DFT results

Cu4Ag4Ge (I4/mmm) by PBEsol => elastic modulus C33 150.2 GPa, elastic modulus C44 48.34 GPa, frequency of the highest optical mode at Γ in the computed cell 198.8 cm-1, alloy formation enthalpy from the I4/mmm parent compounds Cu8Ge and Ag8Ge 101.7 meV per atom, Voigt-Reuss-Hill Poisson ratio ν_VRH 0.394, longitudinal acoustic velocity (polycrystalline average) 4.153 km s⁻¹
HgTe2Zr (R-3m) by r2SCAN => ΔEf -0.8 eV/atom
Al2Ga3InP6 (P3m1) by PBEsol (remark: doubtful) => relative permittivity εr (electronic contribution, averaged over directions) 9.831, mean phonon thermal conductivity κph at a temperature of 300 K 31.28 W/(m K), lattice contribution to the thermal conductivity normal to the c axis at 300 K 38.13 W/(m K), lattice thermal conductivity in the c direction at 300 K 17.59 W/(m K), average lattice thermal conductivity of the isotopically pure crystal at 300 K 31.88 W/(m K), isotropically averaged refractive index n(λ → ∞) 3.135
RbK2LaCl6 (R3), +3% uniaxial strain along [0001] by MVS => calculated band gap 5.5 eV
Al2InP3 (I-4m2), at 2 GPa by r2SCAN => volume per atom 22 Å³ per atom
D022 NbPd3 (I4/mmm), -1% biaxial strain in the (110) plane by r2SCAN => unit cell dimension a 3.898 Å, c-axis lattice parameter 7.947 Å, mass density 11.34 g/cm^3, average distance from each atom to its closest neighbor 2.731 Å, shortest Nb nearest-neighbour distance 2.731 Å, maximum distance from Nb to its first-shell neighbors 2.783 Å; vs expt.: unstrained NbPd3 (I4/mmm): a = 3.895, c = 7.913 Å (diffraction)
InRh2Zn (P4/mmm), +1% biaxial strain in the (110) plane by PBEsol => lowest zone-center optical phonon frequency (negative if imaginary) 123.6 cm-1
CaGeSi (Imma) by SG4 => average DOS within approximately ±0.2 eV of the Fermi level 0.375 states/eV per atom